DFT results

Formula & Space group & Case & experiment & Method & Remark & Result \\
\hline
Ga2Al2N3As & P3m1 & at 20 GPa & - & DFT (LDA) & - & average volume per atom 11.5 Å3/atom \\
Ti2Cu3Ga & P4/mmm & - & - & DFT-HSE06 & - & calculated E_gap 0.00 eV \\
CaPtWO6 & P312 & in the SrPtWO6 lattice & - & PET-OMAD-S (machine-learned potential) & - & lowest zone-centre optic mode frequency (negative when imaginary) 105.0 cm^-1 \\
Na3TaSe3S & Cm & - & - & DFT-HSE06 & - & average volume per atom 31.5 Å3/atom \\
Zr2MnVPt4 & Cmmm & - & - & DFT-PBEsol & doubtful & average volume per atom 15.7 Å3/atom \\
LaV2Si2C & P4/mmm & - & - & PET-OMAD-S (machine-learned potential) & - & elastic constant C44 92.18 GPa; ν_VRH 0.240; longitudinal wave velocity of the polycrystalline aggregate 6.789 km s⁻¹; shear sound speed (polycrystalline) 3.973 km s⁻¹; Debye temperature from elastic constants 532.1 K \\
Y2In2Se & R-3m & - & - & DFT-r2SCAN & - & density 6.213 g/cm^3; average nearest-neighbor distance 2.900 angstrom; a-axis lattice constant 4.420 angstrom; c-axis length 23.05 angstrom; In-site bond length averaged over the 3 nearest neighbours 2.734 angstrom \\
PtSb2 & Fm-3m & - & - & HSE03 & - & density of states within about 0.2 eV of the Fermi energy 0.296 states/eV per atom \\
Ti3Cu2Zn & P4/mmm & - & - & r2SCAN+SOC & - & magnetic moment per atom 0.41 Bohr magnetons per atom \\
VWSe2Te2 & P3m1 & on the lattice of TaWSe2Te2 & - & optB86b-vdW & - & magnetic moment per atom 0.14 Bohr magnetons per atom \\
tetragonal perovskite KNbO3 & - & - & KNbO3 (orthorhombic perovskite, Amm2): highest zone-centre phonon = 602 cm⁻¹ (ceramic, 300 K, Raman scattering) & DFT (LDA) & without LO-TO splitting & ω_max(Γ) 567 cm^-1 \\
KZnP & P63/mmc & - & volume = 24.48 Å³/atom (diffraction) & SCAN & - & average volume per atom 23.9 Å3/atom \\
YCu4Ag & F-43m & - & - & MS2 & - & average volume per atom 14.5 Å3/atom \\
SiGeCl4 & Pmn21 & +3% biaxial strain in the (100) plane & - & PET-OMat-S+D3(BJ) (machine-learned potential) & without LO-TO splitting & ω_max(Γ) 587 cm^-1 \\
CdMnTe2 & Pmm2 & on the lattice of CdZnTe2 & - & DFT-PBEsol & - & magnetic moment per atom 1.24 Bohr magnetons per atom \\
Zr2Bi & I4/mmm & in the Ti2Bi lattice & - & DFT-r2SCAN & - & density of states within about 0.2 eV of the Fermi energy 0.763 states/eV per atom \\
ordered Mg0.5Cd0.5S0.5Se0.5 & P3m1 & at 1 gigapascals & - & DFT-PBEsol & doubtful & one-third of the trace of the high-frequency dielectric tensor 5.483; isotropically averaged refractive index n(λ → ∞) 2.342 \\
Ta3Mo & Cmcm & - & - & BLYP & - & density of states within about 0.2 eV of the Fermi energy 1.067 states/eV per atom \\
SnIn2S2Te2 & R3m & - & - & r2SCAN+rVV10 & - & density of states within about 0.2 eV of the Fermi energy 0.249 states/eV per atom \\
CsKTe & F-43m & - & - & HSE06+BSE & - & E_b^exc of the direct-exciton ground state 0.558 eV; lowest optically allowed excitonic transition energy 2.370 eV \\
Pd2CuSn4 & R-3m & - & - & DFT-HSE06 & - & calculated E_gap 0.00 eV \\
YAgTeSe & Cmm2 & - & - & PET-MAD-S 1.6 (machine-learned potential) & - & formation energy from the elements -1.27 eV per atom \\
ZnLaSn & P4/nmm & - & - & optB86b-vdW & - & formation energy from the elements -0.61 eV per atom \\
Sr4PBiO & I4mm & - & - & HLE17 & - & electron effective mass m* 0.33 mₑ \\